CuPt-ordered InAlP2 (R3m); PET-MAD-S 1.6+D3(BJ) (machine-learned potential); V/N: 22.7 Å3/atom
Mg4S3Te (Pm), +2.25% strain applied along the [010] axis; r²SCAN; V/N: 25.2 Å3/atom
MgCdHF3 (Cmcm), +0.5% biaxial strain parallel to (001); PET-OMat-S (machine-learned potential); V/N: 13.2 Å3/atom
Co2As (P4/nmm); PET-OMat-S (machine-learned potential); V/N: 12.3 Å3/atom; vs experimental value: Co2As (P-62m): volume 12.40 Å³/atom (diffraction)
GeSiO4 (P-421m); GGA-PBE; V/N: 9.0 Å3/atom
CaMg4Y (P-6m2), +0.8% biaxial strain in the (0001) plane; WC; V/N: 26.5 Å3/atom
Mg3Mn4Al2 (P-1); GGA-PBE; V/N: 15.9 Å3/atom
Al3InN4 (Cm), +0.75% strain applied along the [010] axis; r²SCAN; V/N: 11.7 Å3/atom
Pt6Ge2Si (P-6); PET-OMat-S (machine-learned potential); V/N: 15.6 Å3/atom
Ni6GaSi (P4/mmm); SevenNet-l3i5 (machine-learned potential); V/N: 11.1 Å3/atom
xenotime-type LuPO4; GGA-PBEsol; V/N: 11.2 Å3/atom; vs experimental value: volume 11.40 Å³/atom (diffraction)
Ag2Li3F5 (I4/mmm), at 6 GPa; PET-MAD-S 1.6 (machine-learned potential) (remark: doubtful: it relaxed to a cell whose proportions differ from the given one's by over 8%); V/N: 10.0 Å3/atom
C11b MoSi2, -2.4% strain applied along the [001] axis; GGA-PBE; V/N: 13.4 Å3/atom; vs experimental value: unstrained MoSi2 (I4/mmm): volume 13.42 Å³/atom (diffraction)
TiNi5 (F-43m); r2SCAN+rVV10; V/N: 11.3 Å3/atom
ZnSiAsSb (R3m), -0.5% biaxial strain parallel to (0001); SevenNet-l3i5 (machine-learned potential); V/N: 25.0 Å3/atom
CHf2O6 (C222); MACE-MPA-0 (machine-learned potential); V/N: 17.6 Å3/atom